Calculated properties

HSE06 run on GaInTi4C2 (space group R-3m, rhombohedral) finished: ΔH_f = -0.83 eV per atom
HSE06 run on Sn7Au2Ca (space group I4/mmm, tetragonal), uniaxial [001] strain of +2.25%, laterally clamped finished: DOS within ~0.2 eV of E_F = 0.397 states/eV per atom
PBEsol run on KRbC2 (space group P-1, triclinic) finished: ΔE vs. Pmmn order = 21.48 meV per atom
r2SCAN+D3(BJ) run on diindium tritelluride (space group Cmc21, orthorhombic), ε_biax = +1% in the (001) plane finished: energy difference ΔE with respect to the unstrained lattice = 1.092 meV per atom, ⟨σ_∥⟩ (tension positive) = 0.523 GPa
r2SCAN run on IrBaK2O5 (space group Immm, orthorhombic), pressurized to 8 GPa finished: longest center-to-vertex distance in the Ir coordination polyhedron = 1.932 Å, volume change = -7.994 %
r2SCAN run on IrBaCs2O4 (space group I-4m2, tetragonal) (remark: not the ground state) finished: CBM effective mass = 1.73 m_e
PBEsol run on Pd12Mn3Mo (space group P4/mmm, tetragonal) finished: DOS within ~0.4 eV of E_F = 0.872 states/eV per atom, spin polarization near E_F = 19.65 %, maximum local spin moment = 3.784 μ_B
BLYP run on ZnCdMgSe3 (space group P63mc, hexagonal) finished: ΔH_f = -1.00 eV per atom
PBEsol run on BaSc4O7 (space group Pmmn) finished: atomic volume = 15.0 Å3/atom
PET-OMat-S (machine-learned potential) run on PrAuAl3 (space group I4mm) finished: polycrystalline shear modulus in the Voigt-Reuss-Hill approximation = 43.83 GPa, Young's modulus (Voigt–Reuss–Hill average) = 112.4 GPa, elastic stiffness c11 = 133.7 GPa, elastic stiffness c12 = 46.20 GPa, elastic stiffness c13 = 70.63 GPa, elastic stiffness c33 = 134.4 GPa
vdW-DF2 run on Ag3RuHf4 (space group P4/mmm, tetragonal) finished: DOS within ~0.2 eV of E_F = 1.033 states/eV per atom
GW (G0W0 from PBEsol) run on rhombohedral TaBiBa2O6, pressurized to 4 GPa finished: calculated VBM–CBM gap = 3.47 eV [lab value: TaBiBa2O6 (R-3): band gap 3.2 eV (film, 40 nm, optical absorption)]